Simulation summary

GGA-PBE predicts that GaAl2PAs2 (I-4m2) (remark: without LO-TO splitting) has a top zone-centre optical mode of 405 cm⁻¹. GGA-PBEsol predicts that ordered Sn0.1Ge0.8Si0.1 (Cm) (remark: without LO-TO splitting) has a top zone-centre optical mode of 375 cm⁻¹. RPBE gives rock-salt TaC (Fm-3m) (remark: without LO-TO splitting) a top zone-centre optical mode of 527 cm⁻¹. GGA-PBEsol predicts that RuPt2Ni (P4/mmm) (-1.2% uniaxial strain along [110]) (remark: without LO-TO splitting) has a top zone-centre optical mode of 225 cm⁻¹. MEAM (force field) predicts that hcp Cu (P63/mmc) (+1.6% biaxial strain in the (0001) plane) (remark: without LO-TO splitting) has a top zone-centre optical mode of 219 cm⁻¹. GGA-PBE predicts that ZrGe3O8 (P2/m) (remark: without LO-TO splitting) has a top zone-centre optical mode of 772 cm⁻¹. GGA-PBE gives wurtzite AlN (remark: without LO-TO splitting) a top zone-centre optical mode of 705 cm⁻¹. Experiment gives AlN (F-43m) a highest zone-centre phonon of 646 cm⁻¹ (film, infrared spectroscopic ellipsometry). GGA-PBEsol gives SrSnO3 (R-3) (remark: without LO-TO splitting) a top zone-centre optical mode of 594 cm⁻¹.